At the PBEsol level, Fe6AlGe [P-6m2] (FM spin arrangement) shows a net spin moment of 1.55 Bohr magnetons per atom.

At the r2SCAN level, ScVTa2O8 [P2] (biaxially strained by +3% in the (001) plane, cell otherwise fixed) shows an average nearest-neighbour interatomic distance of 1.977 Å, a minimum first-shell coordination distance d_min of O of 1.914 Å and a longest O bond length in the first coordination shell of 2.206 Å.

At the r2SCAN level, Sb2STe2 [Cm] (at 4.5 GPa) shows a calculated direct gap E_g,dir of 0.370 eV.

Experimentally, BaTi2O5 (C2) has an optical gap of 3.4 eV (roughly, at an unstated temperature, from the optical absorption edge, on a single crystal). According to PBEsol, barium dititanate [C2/m] (remark: doubtful: the cells may differ in a second way, such as a distortion that only some of them made, so their differences needn't come from the stated change) has a calculated band gap of 1.84 eV.

At the WC level, Ba2PbS3 [P-3m1] shows an atomic volume of 29.8 Å3/atom.

At the LDA level, GaAl4B3P8 [Cm] (remark: doubtful: it includes the strain energy of another functional's geometry) shows an E_form of -0.28 eV atom⁻¹.

At the MS1 level, MgIr2C6 [Cmmm] shows a mean density of states in a window of roughly ±0.4 eV centred on E_F of 0.500 states/eV per atom.

At the r2SCAN level, Mg3Al [I4/mmm] shows an atomic volume of 20.6 Å3/atom.

At the r2SCAN+rVV10 level, Al3In4N4P3 [Imm2] shows an atomic volume of 17.1 Å3/atom.

According to DD-RSH-CAM, Si2H4O2SSe [Pc] (2 GPa) has a calculated direct gap E_g,dir of 5.657 eV.

According to LDA, Hf3SSeTe4 [P3m1] (at 6 GPa) has a mean density of states in a window of roughly ±0.2 eV centred on E_F of 0.289 states/eV per atom.

At the HSE06 level, In3TiSn2O6 [C2/c] shows a mean density of states in a window of roughly ±0.4 eV centred on E_F of 0.119 states/eV per atom.

As measured, CeSi2 (I41/amd) has a density of 5.45 g/cm³ (X-ray density) and a = 4.156 Å (ThSi2 type, X-ray diffraction). According to PBEsol, cerium disilicide [I4_1/amd] has a D_calc of 5.661 g cm⁻³, an average nearest-neighbour interatomic distance of 2.590 Å, a unit-cell parameter a of 4.046 Å, a c lattice constant of 14.06 Å and an avg. NN distance at the Ce site (12 neighbors) of 3.094 Å.

According to PBEsol, ScPd2Ni [P4/mmm] (FM spin arrangement) has an atomic volume of 14.4 Å3/atom.

At the r2SCAN level, Ba2Au4Zn3Ga [P-4m2] shows an atomic volume of 22.7 Å3/atom.

According to r2SCAN, USSe [Pnma] (+0.5% uniaxial strain along [100]) has a mean density of states in a window of roughly ±0.4 eV centred on E_F of 0.481 states/eV per atom, a spin polarization near E_F of 95.41 % and a largest on-site spin moment of 1.926 Bohr magnetons.